DFT results

According to r2SCAN+SOC, MgCoGa (I4mm) has a MAE/V of 0.38 MJ/m³ and a magneto-crystalline anisotropy energy E_MCA of 0.10 meV per magnetic atom. According to r2SCAN+SOC, FeZrSbO6 (P312) has a MAE/V of -0.16 MJ/m³ and a magneto-crystalline anisotropy energy E_MCA of -0.10 meV per magnetic atom. According to r2SCAN+SOC, V3Cr2Al intermetallic (P4/mmm) has a MAE/V of -0.62 MJ/m³ and a magneto-crystalline anisotropy energy E_MCA of -0.063 meV per magnetic atom. At the r2SCAN+SOC level, La2MnCo2 intermetallic (Immm) shows a MAE/V of 0.66 MJ/m³ and a magneto-crystalline anisotropy energy E_MCA of 0.14 meV per magnetic atom. According to r2SCAN+SOC, SrVO(PO4) (C2/c) has a MAE/V of 0.048 MJ/m³ and a magneto-crystalline anisotropy energy E_MCA of 0.029 meV per magnetic atom. According to r2SCAN+SOC, CrFeGe2 (chromium iron germanide) (P21) has a MAE/V of 0.034 MJ/m³ and a magneto-crystalline anisotropy energy E_MCA of 0.0058 meV per magnetic atom. According to r2SCAN+SOC, MnRhIr6 intermetallic (P4/mmm) has a MAE/V of -8.33 MJ/m³ and a magneto-crystalline anisotropy energy E_MCA of -5.8 meV per magnetic atom. In the lab, FeB (Pnma) shows a magnetic anisotropy constant of 0.4 MJ/m³ (an effective constant for the orthorhombic crystal, at room temperature). According to r2SCAN+SOC, FeB (iron boride) (I41/amd) has a MAE/V of 0.29 MJ/m³, a magneto-crystalline anisotropy energy E_MCA of 0.030 meV per magnetic atom, a magnetic anisotropy field HK of 0.48 T, a κ (magnetic hardness) of 0.40 and a theoretical maximum energy product of 403 kJ/m³. According to r2SCAN+SOC, MnFe2Rh9 intermetallic (P4/mmm) has a MAE/V of -0.89 MJ/m³ and a magneto-crystalline anisotropy energy E_MCA of -0.30 meV per magnetic atom. According to r2SCAN+SOC, CaCo9Si4 (calcium cobalt silicide) (I4/mcm) has a MAE/V of 0.55 MJ/m³, a magneto-crystalline anisotropy energy E_MCA of 0.064 meV per magnetic atom, a magnetic anisotropy field HK of 2.2 T, a κ (magnetic hardness) of 1.30 and a theoretical maximum energy product of 80 kJ/m³. At the r2SCAN+SOC level, V5Mn4Rh intermetallic (P4/mmm) shows a MAE/V of 0.024 MJ/m³ and a magneto-crystalline anisotropy energy E_MCA of 0.0022 meV per magnetic atom. At the r2SCAN+SOC level, MnNi6Al intermetallic (P4/mmm) shows a MAE/V of 0.080 MJ/m³, a magneto-crystalline anisotropy energy E_MCA of 0.0063 meV per magnetic atom, a magnetic anisotropy field HK of 0.24 T, a κ (magnetic hardness) of 0.37 and a theoretical maximum energy product of 116 kJ/m³. At the r2SCAN+SOC level, TaFeCoPt intermetallic (Pmmm) shows a MAE/V of 0.42 MJ/m³, a magneto-crystalline anisotropy energy E_MCA of 0.070 meV per magnetic atom, a magnetic anisotropy field HK of 2.5 T, a κ (magnetic hardness) of 1.72 and a theoretical maximum energy product of 35 kJ/m³. According to r2SCAN+SOC, Cr2C (chromium carbide) (Pnma) has a MAE/V of 0.083 MJ/m³ and a magneto-crystalline anisotropy energy E_MCA of 0.0078 meV per magnetic atom. According to r2SCAN+SOC, TiV5Mn6 (Cmmm) has a MAE/V of 0.038 MJ/m³ and a magneto-crystalline anisotropy energy E_MCA of 0.0034 meV per magnetic atom. At the r2SCAN+SOC level, Ni11Ge2Se4 (P4mm) shows a MAE/V of -0.064 MJ/m³ and a magneto-crystalline anisotropy energy E_MCA of -0.015 meV per magnetic atom.